Calculated properties

Task: estimate the LDA result for cubic Cl3 Cu4 I1 (P-43m).
Answer: volume 20 Å³ per atom

Task: estimate the rSCAN result for hexagonal tungsten trisulfide (WS3) (P6/mmm).
Answer: density of states within about 0.4 eV of the Fermi energy 0.502 states/eV per atom

Task: estimate the GGA-PBEsol result for cubic Mg3 Mn1 O4 (Pm-3m) (-2% biaxial strain in the (001) plane).
Answer: effective mass of electrons 0.34 m_0

Task: estimate the r²SCAN result for hexagonal As1 Ca4 O3 Rb1 (P-6m2) (+1.6% uniaxial strain along [0001]).
Answer: volume 25 Å³ per atom

Q: What does GGA-PBE give for tetragonal PZT 50/50 (Pb2ZrTiO6) (P4mm)?
A: The volume is 14 Å³ per atom.

Task: estimate the PBE+D3(BJ) result for rhombohedral Ga1 In1 Te2 (R3m).
Answer: heat of formation -0.3 eV per atom

Q: What does GGA-PBEsol give for monoclinic Ge1 Hf4 Si3 (P2/m) (at 10 GPa)?
A: The volume is 16 Å³ per atom.

Q: What does GGA-PBEsol give for orthorhombic barium orthosilicate (Pnma) (+0.75% biaxial strain in the (010) plane)?
A: The volume is 16 Å³ per atom.
Experiment gives unstrained Ba2SiO4 (Pnma) a volume of 15.84 Å³/atom (diffraction).

Task: estimate the GGA-PBEsol result for monoclinic Cu1 Zr1 (Cm) (+1% biaxial strain in the (010) plane).
Answer: maximum first-shell bond length around zirconium 3.365 angstrom and lattice strain Δd/d0 of the (010) planes -0.998 %

Task: estimate the LDA (VWN) result for C15b HfNi5.
Answer: density of states within about 0.2 eV of the Fermi energy 1.048 states/eV per atom

Q: What does LDA give for monoclinic Ga3 In2 N5 (C2) (-1% uniaxial strain along [010])?
A: The directionally averaged hole effective mass (harmonic mean) is 0.204 m_0.

Task: estimate the MACE-MPA-0+D3(BJ) (machine-learned potential) result for tetragonal Ca1 Hf2 O6 Pb1 (P4/mmm).
Answer: volume 14 Å³ per atom

Task: estimate the LDA result for trigonal C1 O1 Pb1 Sn1 (P3m1) (remark: doubtful: it includes the strain energy of another functional's geometry).
Answer: heat of formation 0.0 eV per atom

Task: estimate the HSE06@PBE result for monoclinic O5 Sb1 Ta1 (Pm) (+2.4% uniaxial strain along [010]).
Answer: calculated lowest direct bandgap 2.860 eV

Q: What does r²SCAN give for rhombohedral Ag1 Co1 Mo3 Nb3 (R3) (+1.5% biaxial strain in the (0001) plane)?
A: The density of states within about 0.2 eV of the Fermi energy is 0.953 states/eV per atom, the degree of spin polarisation around EF is 15.37 % and the maximum site-projected spin moment is 1.678 μB.

Q: What does r²SCAN give for cubic Ag1 Lu1 Os1 Y1 (F-43m)?
A: The density of states within about 0.2 eV of the Fermi energy is 0.507 states/eV per atom and the average Fermi velocity is 6.215 10⁵ m/s.

Q: What does GGA-PBEsol give for orthorhombic Mg1 O3 Zn2 (Cmc2_1) (+3% biaxial strain in the (001) plane, other dimensions held) (remark: doubtful: the differences between the cells may be largely numerical noise or rounding)?
A: The effective mass of electrons is 0.22 m_0.

Q: What does MACE-MPA-0 (machine-learned potential) give for trigonal As1 Ga3 N1 P1 (P3m1) (remark: without LO-TO splitting)?
A: The highest phonon wavenumber at q = 0 (without LO–TO splitting) is 504 cm^-1.

Task: estimate the SevenNet-l3i5 (machine-learned potential) result for ilmenite-type zinc metastannate (R-3).
Answer: heat of formation -1.5 eV per atom

Task: estimate the GW (G0W0@LDA) result for antifluorite rubidium sulfide (-2% biaxial strain in the (001) plane).
Answer: calculated Eg 3.6 eV

Task: estimate the AM05 result for hexagonal Hf1 N3 Zr2 (P-6m2) (+1% biaxial strain in the (0001) plane, other dimensions held).
Answer: density of states within about 0.4 eV of the Fermi energy 0.244 states/eV per atom

Task: estimate the GFN1-xTB (tight binding) result for Ti (P6/mmm).
Answer: volume 18 Å³ per atom
Experimentally, Ti (P63/mmc) has a volume of 17.64 Å³/atom (diffraction).

Task: estimate the r²SCAN result for HfTiSi2O8 (Pmmm).
Answer: volume 10 Å³ per atom

Q: What does GGA-PBEsol give for orthorhombic tungsten tetraboride (WB4) (Immm) (-0.75% biaxial strain in the (001) plane)?
A: The lowest zone-center optical phonon frequency (negative if imaginary) is 329.0 cm^-1.

Q: What does LDA give for hexagonal N3 Nb2 Ta1 (P-6m2) (+0.75% biaxial strain in the (0001) plane)?
A: The calculated Eg is 0.0 eV.

Task: estimate the PBE+D3(BJ) result for trigonal Hf2 S5 Se1 Zr1 (P3m1) (+0.75% biaxial strain in the (0001) plane).
Answer: directionally averaged hole effective mass (harmonic mean) 0.312 m_0, strain energy 1.100 meV/atom and mean biaxial stress (tension positive) 1.181 GPa

Q: What does GGA-PBEsol give for c-boron phosphide?
A: The bulk modulus K is 169 GPa.
In experiments on BP (F-43m), the bulk modulus is 173 GPa.

Task: estimate the r²SCAN result for trigonal Co3 Cu3 Ni4 (P3m1) (-1% biaxial strain in the (0001) plane).
Answer: lattice strain Δd/d0 of the (0001) planes 0.582 %

Q: What does GGA-PBEsol give for trigonal Cu2 In1 O4 Sc1 (P-31m) (+3% uniaxial strain along [0001])?
A: The effective mass of electrons is 0.60 m_0.

Task: estimate the PET-MAD-S 1.6 (machine-learned potential) result for orthorhombic Ge1 Si5 W3 (Imm2).
Answer: heat of formation -0.2 eV per atom

Q: What does PBE0@PBE give for gallium arsenide (GaAs) (-3% biaxial strain in the (001) plane)?
A: The calculated Eg is 1.6 eV.
In experiments on unstrained GaAs (cubic, F-43m), the band gap is 1.42 eV (direct).

Task: estimate the revTPSS result for InGa3AlSb5 (R3m) (+2% biaxial strain in the (0001) plane, other dimensions held).
Answer: strain energy 8.116 meV/atom and mean biaxial stress (tension positive) 2.141 GPa